Rb2PdH6 [Fm-3m], (001) plane strained biaxially by +1%, remaining dimensions unchanged by r2SCAN -> calculated E_gap 3.85 eV
Mo2As3 [C2/m], biaxial ε∥ = -0.8%, (001) plane by PBEsol -> density of electronic states g(E) within roughly 0.2 eV on either side of the Fermi level 0.398 states/eV per atom, elastic strain energy 1.939 meV/atom, average in-plane normal stress (+ tensile, − compressive) -2.312 GPa
CsNa2TaSe3O [Cm] by PBEsol -> conduction-band effective mass 1.41 m_0
CsSnSb [P63mc] by r2SCAN -> average volume per atom 41.9 Å³ per atom
TiTa2W4 [C2/m] by PET-OMAD-S (machine-learned potential) -> E_form -0.04 eV per atom
B1 CdO, biaxial ε∥ = -1%, (001) plane by revTPSS -> average volume per atom 13.1 Å³ per atom [experiment: unstrained CdO (Fm-3m): volume 12.94 Å³/atom (diffraction)]
InAl7As7P [Cm], at 8 GPa by GLLB-SC -> calculated E_gap 2.08 eV
Ti6AlGa2N3 [C2/m], C2/m chemical order, 33% hetero-pairs by r2SCAN -> average volume per atom 13.0 Å³ per atom
ZrNiGe [P4/nmm] by PBEsol -> R(589 nm) 48.10 %, index of refraction n for 589 nm light 2.899, optical extinction coefficient at a wavelength of 589 nm 2.672, index of refraction n for 193 nm light 1.713, optical extinction coefficient at a wavelength of 193 nm 2.194
Rb4ZnCdGeSn [Cm] by PBEsol -> mh* (harmonic average over directions) 1.005 m_0
CO2 [Pa-3], at a pressure of 3 GPa by PET-OMat-S+D3(BJ) (machine-learned potential) -> average volume per atom 12.4 Å³ per atom [experiment: CO2 (Pa-3) at ambient pressure: volume 14.82 Å³/atom (150 K, diffraction)]
CdCrRh2 [P4/mmm] by PBEsol -> elastic modulus C13 151.9 GPa, elastic modulus C33 292.8 GPa, elastic modulus C44 104.2 GPa, Voigt-Reuss-Hill Poisson ratio ν_VRH 0.299, speed of sound (longitudinal, polycrystalline) 5.535 km/s, vt (polycrystal) 2.962 km/s